AuSiP (space group R3m); DFT (PBE); computed minimum direct energy gap: 1.04 eV
ordered Ga<sub>0.5</sub>Al<sub>1.5</sub>O<sub>3</sub> (space group R-3); hybrid DFT (HSE06); computed minimum direct energy gap: 6.94 eV; vs experiment: Ga0.5Al1.5O3 (alloy, R-3c): band gap = 7.88 eV (film, XPS energy-loss onset)
antifluorite dimagnesium carbide; hybrid DFT (HSE06); computed minimum direct energy gap: 2.34 eV
K2PbO3 (space group Cmc21); DFT (PBE); computed minimum direct energy gap: 1.31 eV
MgTa<sub>2</sub>S<sub>4</sub> (space group Pnnm); hybrid DFT (HSE06); computed minimum direct energy gap: 0.85 eV
BiHgO<sub>2</sub>I (space group Pnma); r2SCAN+rVV10; computed minimum direct energy gap: 2.17 eV
chromium trioxide (CrO<sub>3</sub>) (space group Ama2); hybrid DFT (HSE06); computed minimum direct energy gap: 4.04 eV; ρ<sub>calc</sub>: 2.32 g cm⁻³; vs experiment: CrO3 (orthorhombic, Ama2): density = 2.81 g/cm³
MnB<sub>2</sub>O<sub>4</sub> (space group I-4); r2SCAN+U; computed minimum direct energy gap: 4.87 eV